Calculated properties

| crystal | space group | system | experimental value | theory | remark | highest zone-center phonon frequency [cm⁻¹] |
|---|---|---|---|---|---|---|
| trigonal Cs3Sb2Br9 | P-3m1 | +2% uniaxial strain along [1-100] | unstrained Cs3Sb2Br9 (layered vacancy-ordered perovskite, P-3m1): highest zone-centre phonon 210 cm⁻¹ (powder, 300 K, Raman spectroscopy) | MACE-MPA-0+D3(BJ) (machine-learned potential) | without LO-TO splitting | 213 |
| VEuO2S | P4/mmm | - | - | MACE-MPA-0 (machine-learned potential) | without LO-TO splitting | 427 |
| Al3Co2Ag | P2/m | - | - | PET-OMat-S (machine-learned potential) | without LO-TO splitting | 351 |
| Ta2F | Fmmm | - | - | PBEsol | without LO-TO splitting | 445 |
| ordered Zr0.5Ti0.5O2 | C2/m | (010) in-plane biaxial strain of +0.75% | unstrained Zr0.5Ti0.5O2 (zirconium titanate, Zr/Ti disordered, Pbcn): highest zone-centre phonon 790 cm⁻¹ (powder, Raman spectroscopy) | r²SCAN | without LO-TO splitting | 839 |
| NiSi | Pmmn | - | NiSi (Pnma): highest zone-centre phonon 398 cm⁻¹ (film, Raman scattering at room temperature) | SevenNet-0 (machine-learned potential) | doubtful: it relaxed to a cell whose proportions differ from the given one's by over 8%; without LO-TO splitting | 427 |
| NaTl-type InNa | - | - | - | PBE | without LO-TO splitting | 162 |
| Zn3S2Se | P3m1 | - | - | PBEsol | without LO-TO splitting | 332 |
| Na2O | Pn-3m | keeping the Ag2O lattice | - | SevenNet-0 (machine-learned potential) | without LO-TO splitting | 536 |
| PbO | - | sheet, ε = +2% along the shortest lattice translation, zero transverse strain | - | PBEsol | without LO-TO splitting | 516 |
| AlN | - | uniaxial strain ε = +2% along [0001] | AlN (F-43m): highest zone-centre phonon 646 cm⁻¹ (film, infrared spectroscopic ellipsometry) | BLYP | without LO-TO splitting | 692 |
| CrPb2Se2Te | P3m1 | - | - | MACE-MPA-0 (machine-learned potential) | doubtful: it relaxed to a cell whose proportions differ from the given one's by over 8%; without LO-TO splitting | 165 |
| ordered AlSb0.75P0.25 | P-43m | (001) in-plane biaxial strain of -2% | - | PBEsol | without LO-TO splitting | 376 |
| NiPdSi | F-43m | - | - | PBE | without LO-TO splitting | 278 |
| GaAs | - | (001) in-plane biaxial strain of -1.6% | unstrained GaAs (F-43m): highest zone-centre phonon 268.2 cm⁻¹ (far-infrared ellipsometry) | PW91 | without LO-TO splitting | 263 |
| rutile HfO2 | - | (001) in-plane biaxial strain of -1.5% | unstrained HfO2 (monoclinic, P21/c): highest zone-centre phonon 774 cm⁻¹ (highest Raman-active mode, Raman spectroscopy) | PBE | without LO-TO splitting | 798 |
| ordered GaTe0.5Se0.5 | P-3m1 | ε_biax = +3.6% in the (0001) plane, all other strains zero | - | PBE+D3(BJ) | without LO-TO splitting | 277 |
| PbZnSeTe | R3m | - | - | PBEsol | without LO-TO splitting | 192 |
| ordered PbTe0.25Se0.75 | Pm-3m | uniaxial strain ε = -1.2% along [111] | - | PBEsol | without LO-TO splitting | 107 |
| Fe2NbZr | Amm2 | - | - | PET-OMat-S (machine-learned potential) | doubtful: it relaxed to a cell whose proportions differ from the given one's by over 8%; without LO-TO splitting | 220 |
| Sn2Co3Pd3 | R-3m | - | - | PET-OMat-S (machine-learned potential) | without LO-TO splitting | 210 |
| HgGe2Br6 | P-3m1 | - | - | rVV10 | without LO-TO splitting | 201 |
| ordered In0.5Ga0.5S0.5Se0.5 | - | sheet, in-plane εxx = εyy = -0.75% | - | PBE | without LO-TO splitting | 309 |
| NbP | I41md | (001) in-plane biaxial strain of -3% | unstrained NbP (I41md): highest zone-centre phonon 391 cm⁻¹ (single crystal, Raman at room temperature) | PBE | without LO-TO splitting | 396 |
| TlInPt | F-43m | - | - | LDA | without LO-TO splitting | 134 |
| HfSi | Cmmm | - | - | PBE | without LO-TO splitting | 309 |
| TiCaO3 | Pm-3m | - | - | PBE | without LO-TO splitting | 560 |
| Sc2ZnSiO6 | P21/c | - | - | rigid-ion Morse (force field) | without LO-TO splitting | 853 |
| Co3ZrB2 | P6/mmm | uniaxial strain ε = -1% along [11-20] | - | PBEsol | without LO-TO splitting | 676 |
| ordered Sn0.25Ge0.25Si0.5Se2 | Imm2 | - | - | SevenNet-l3i5 (machine-learned potential) | without LO-TO splitting | 312 |
| Ga3Cd2CoHo | P-4m2 | - | - | MACE-MPA-0 (machine-learned potential) | without LO-TO splitting | 203 |
| SnZn6O8 | Fm-3m | - | - | SevenNet-l3i5 (machine-learned potential) | without LO-TO splitting | 543 |